Q: What does HSE06 give for SrAl2PtO6 [R-3]?
A: The computed lowest direct bandgap is 4.671 eV and the median energy of optical transitions is 10.41 eV.

Q: What does HSE06 give for monoclinic VRb3CO8 [Cm]?
A: The volume is 17.1 Å3/atom.

Q: What does SevenNet-0 (machine-learned potential) give for orthorhombic Ru4Fe5Si3 [Imm2]?
A: The heat of formation is -0.39 eV atom⁻¹.

Q: What does r2SCAN give for trigonal AlInAs2 [P3m1] (-3% biaxial strain in the (11-20) plane) (remark: without LO-TO splitting)?
A: The ω_max(Γ) is 371 cm^-1.

Task: estimate the vdW-DF2 result for In4Al2P3Sb2As [R3] (-1.5% biaxial strain in the (10-10) plane).
Answer: E(ε) − E(0) 3.618 meV per atom and average in-plane normal stress (+ tensile, − compressive) -1.313 GPa

Q: What does PET-MAD-S 1.6 (machine-learned potential) give for tetragonal Mo4WC3 [I4/mcm] (remark: without LO-TO splitting)?
A: The ω_max(Γ) is 585 cm^-1.

Q: What does r²SCAN+rVV10 give for Ni2Cu3Pt3Al2 [Pm]?
A: The total magnetic moment per atom is 0.16 Bohr magnetons per atom.

Task: estimate the TASK result for Pt4Au2Se3S3 [P3m1].
Answer: DOS near EF (about ±0.4 eV) 0.259 states/eV per atom

Q: What does r2SCAN give for cubic MoWNbTa [F-43m]?
A: The DOS near EF (about ±0.4 eV) is 0.716 states/eV per atom.

Q: What does LDA give for YNi3B2 [P6/mmm]?
A: The DOS near EF (about ±0.2 eV) is 0.633 states/eV per atom.

Q: What does r2SCAN give for orthorhombic PtFeBaP2 [F222]?
A: The bulk elastic modulus is 75 GPa.

Q: What does DD-PBE0 give for cassiterite (tin dioxide)?
A: The computed lowest direct bandgap is 3.177 eV.
When it is measured, the band gap is 3.7 eV (n-type).

Q: What does MACE-MPA-0 (machine-learned potential) give for tetragonal Ni2GdP2 [I4/mmm] (-1.6% uniaxial strain along [100])?
A: The E(ε) − E(0) is 2.601 meV per atom and the tension-positive uniaxial stress is -3.618 GPa.

Task: estimate the LDA result for rhombohedral SbInF6 [R-3].
Answer: computed lowest direct bandgap 3.368 eV

Q: What does r2SCAN give for hexagonal AlAuNb [P63/mmc]?
A: The unit-cell edge length a is 4.438 Å, the c is 5.876 Å, the density ρ is 10.50 g/cm³ and the mean nearest-neighbour (NN) spacing is 2.688 Å.

Q: What does MS-B86bl give for monoclinic Pt3NiZr4Ge4 [Pm] (+3% uniaxial strain along [010])?
A: The DOS near EF (about ±0.4 eV) is 0.358 states/eV per atom.

Q: What does TM give for trigonal Re2W2Se5Te3 [P3m1] (remark: doubtful: it includes the strain energy of another functional's geometry)?
A: The heat of formation is -0.21 eV atom⁻¹.

Task: estimate the PBEsol result for orthorhombic HfAu2BaSe4 [I222].
Answer: volume 27.4 Å3/atom

Q: What does PBEsol give for Au2AlFeO4 [R-3m]?
A: The DOS near EF (about ±0.2 eV) is 0.456 states/eV per atom, the electron spin polarization in an energy window around EF is -97.06 % and the largest single-site spin moment (m_max) is 0.903 μ_B.

Task: estimate the PBEsol result for tetragonal SnZn2Rh4Fe [P4/mmm].
Answer: density ρ 10.71 g/cm³, mean nearest-neighbour (NN) spacing 2.609 Å, unit-cell edge length a 4.281 Å, c 6.064 Å and average distance from the Rh site to its 14 nearest neighbors 2.797 Å

Q: What does optB88-vdW give for monoclinic Ti2ZrBaO7 [C2]?
A: The heat of formation is -3.50 eV atom⁻¹.

Q: What does CHGNet 0.3.0 (machine-learned potential) give for rutile MgF2 [P42/mnm]?
A: The volume is 11.3 Å3/atom.
When it is measured, the volume is 10.88 Å³/atom (diffraction).

Q: What does optPBE-vdW give for orthorhombic PtTiGeSi [Pmn21]?
A: The heat of formation is -0.42 eV atom⁻¹.

Task: estimate the r²SCAN+rVV10 result for orthorhombic carbon diselenide [Cmce].
Answer: density ρ 3.329 g/cm³, mean nearest-neighbour (NN) spacing 1.694 Å, unit-cell edge length a 6.563 Å, b-axis length 5.806 Å, c 8.900 Å and minimum nearest-neighbour distance for C 1.694 Å